Calculated properties

anatase-type SnO2 [No. 141], uniaxially strained by -2% along [110] / GW (G0W0 from PBE) / theoretical bandgap: 3.16 eV [experiment: SnO2 (P42/mnm): band gap 3.6 eV (n-type)]
TiAl3 [Pmm2] / DFT-LDA / theoretical bandgap: 0.00 eV [experiment: TiAl3 (phase not stated): band gap 0 eV (metallic, no gap)]
orthorhombic Sn4Ag3 [No. 38] / r2SCAN meta-GGA / theoretical bandgap: 0.00 eV
LiCu4PAs2 [P4/mmm], at 16 GPa / optB86b-vdW / theoretical bandgap: 0.00 eV
β-GaNaO2 / PBE0@PBE / theoretical bandgap: 5.20 eV
CrN [I4/mmm], -2.4% uniaxial strain along [110], other dimensions held / DFT (PBE) / theoretical bandgap: 0.00 eV
rhombohedral In2GeS [No. 160] / HSE03 / theoretical bandgap: 0.00 eV
rhombohedral W4Ta3 [No. 146], sheared by +1.5% between the [1-100] and [11-20] axes / DFT (PBE) / theoretical bandgap: 0.00 eV
SrTi2SnO6 [P4/mmm] / DFT (PBEsol) / theoretical bandgap: 1.48 eV
AlB2-type VB2 [P6/mmm], -1% biaxial strain in the (0001) plane / DFT (PBE) / theoretical bandgap: 0.00 eV [experiment: unstrained VB2 (P6/mmm): band gap 0 eV (a metal, no gap)]
Sn2C [P3m1] / DFT-LDA / theoretical bandgap: 0.00 eV
tetragonal NbScO4 [No. 115], pressure: 2 GPa / DFT (PBE) / theoretical bandgap: 1.90 eV [experiment: NbScO4 (P2/c): optical gap 4.8 eV (from a fit with excitons, not a Tauc plot, at room temperature, by diffuse reflectance, on a powder)]
monoclinic ordered Sn0.0625Si0.25Ge0.6875 [No. 6], under biaxial strain of +2% in the (010) plane / GFN1-xTB (tight binding) / theoretical bandgap: 0.00 eV
rhombohedral Al2PBr [No. 160], at the lattice parameters of Ga2PBr / PBEsol+D3 / theoretical bandgap: 0.49 eV
orthorhombic In2O3 [No. 62] / r2SCAN meta-GGA / theoretical bandgap: 0.85 eV [experiment: In2O3 (Ia-3): band gap 2.7 eV]
rhombohedral ZnMgGe2O6 [No. 146], under biaxial strain of +3% in the (0001) plane / DFT (PBEsol) / theoretical bandgap: 2.41 eV